DFT results

CuAu-ordered GaAlN2, neutral vacancy on the nitrogen sublattice (VN), 32-site supercell, all Δμ = 0 relative to the elemental phases by GGA-PBE => defect formation energy 4.5 eV
half-Heusler TiPtGe (space group F-43m), In substituting for Ge, 1 in 8 by DFT-LDA (remark: doubtful: it includes the strain energy of another functional's geometry) => ΔE_sub 1.3 eV
vanadium(IV) oxide(R), (100) face, film thickness 6.9 Å by GGA-PBEsol (remark: doubtful) => surface energy γ 0.8 J/m2
BiPd (space group P63/mmc), neutral Pd-on-Bi antisite, 32-atom cell, Pd-rich by PET-MAD-S 1.6 (machine-learned potential) => defect formation energy 0.6 eV
Ti2SiGe (space group #65), niobium-on-titanium substitution (NbTi), x_Nb = 6.25% by GGA-PBEsol => unit-cell parameter a 3.632 angstrom, length of lattice vector b 4.369 angstrom, c-axis length 7.531 angstrom, ⟨d⟩ from the doped site to its 12 NNs 2.799 angstrom, relative change in volume per atom 0.594 %
Cu2AlGaSe4 (space group #82), bismuth-on-selenium substitution (BiSe), on 1 of 16 sublattice sites by r2SCAN meta-GGA (remark: doubtful) => net spin magnetization integrated over the cell 0.111 Bohr magnetons, largest on-site spin moment 0.021 Bohr magnetons
Be2Al3GaO8 (space group #6), cadmium-on-aluminum substitution (CdAl) (site 2 of 3), on 1 of 9 sublattice sites by optB88-vdW (remark: doubtful: a missing or small moment may come from starting with too little spin, or none) => computed largest energy gap near the Fermi level 3.468 eV, computed highest occupied to lowest unoccupied eigenvalue gap 0.000 eV
GeBi2Te4 (space group #160), tin-on-bismuth substitution (SnBi) (site 1 of 2), -1.5% biaxial strain in the (0001) plane (indexed on the ordered cell), 1 in 8 by r²SCAN+rVV10 (remark: doubtful: the k-points may have missed a band edge, or a crossing of bands) => computed largest energy gap near the Fermi level 0.301 eV [measured: undoped GeBi2Te4 (alloy, R-3m): band gap = 0.18 eV (10 K, photon-energy-dependent ARPES)]
Mo5Ge3 (space group #140), arsenic-on-germanium substitution (AsGe) (next to 2 Ge and 8 Mo), x_As = 16.7% by RPBE => electronic density of states near the Fermi level (within about 0.4 eV) 0.732 states/eV per atom
FeSi-type RuGe, neutral vacancy on the ruthenium sublattice (VRu), supercell size: 32 atoms, chemical potential limit: Ge-rich by GGA-PBE => defect formation energy 0.1 eV
InGa2Al3As6 (space group #6), neutral vacancy on the arsenic sublattice (VAs) (site 5 of 6), calculated in a cell of 24 atoms by revPBE+D3(BJ) => computed highest occupied to lowest unoccupied eigenvalue gap 0.000 eV
SrCuSb (space group #194), scandium-on-strontium substitution (ScSr), x_Sc = 25% by WC => electronic density of states near the Fermi level (within about 0.4 eV) 0.342 states/eV per atom
In2GaAsSb2 (space group #44) by r2SCAN meta-GGA => atomic volume 25 Å³ per atom
TaAs2 (space group C2/m), P substituting for As (5-fold site), 12.5% P by GGA-PBEsol => unit-cell parameter a 9.278 angstrom, length of lattice vector b 3.357 angstrom, c-axis length 7.727 angstrom, ⟨d⟩ from the doped site to its 5 NNs 2.659 angstrom, relative change in volume per atom -1.364 %
PbSiC2 (space group #156), gallium-on-silicon substitution (GaSi) (site 1 of 3), x_Ga = 11.1% by r2SCAN meta-GGA => computed largest energy gap near the Fermi level 0.258 eV, computed highest occupied to lowest unoccupied eigenvalue gap 0.000 eV
InGaAsSb (space group R3m), (11-20) surface, 6.4 Å film by DFT-LDA => mean nearest-neighbour distance 2.546 angstrom, slab thickness d between the centres of the outermost atoms 5.108 angstrom, minimum distance between any two atoms 2.453 angstrom
SrCaPt6O8 (space group #200) by GGA-PBE => formation enthalpy -1.0 eV atom⁻¹
Hf2TaNb2C5 (space group #12) by WC => computed VBM–CBM gap 0.0 eV
ZrSSe (space group R3m), sheet, 1 layer by PBE+D3(BJ) (remark: doubtful) => conduction band minimum below the vacuum level 5.6 eV
Ga3Te2Se, antimony-on-tellurium substitution (SbTe) (site 4 of 4) in a sheet, on 1 of 12 sublattice sites by PBEsol+D3 (remark: doubtful) => net spin magnetization integrated over the cell 0.400 Bohr magnetons, largest on-site spin moment 0.057 Bohr magnetons
GeS (germanium(II) sulfide), antimony-on-sulfur substitution (SbS) in a sheet, x_Sb = 12.5% by GGA-PBE => WF 4.5 eV
Tl2O (dithallium oxide) (space group #166), 2D form, 1 ML by PBE+D3(BJ) => conduction band minimum below the vacuum level 3.8 eV
Hf6CoBi2 (space group #189) by GGA-PBE => atomic volume 22 Å³ per atom
Tl2BiSbSe4 (space group C2/m) by PET-OMat-S (machine-learned potential) (remark: without LO-TO splitting) => top zone-centre optical mode 146 cm⁻¹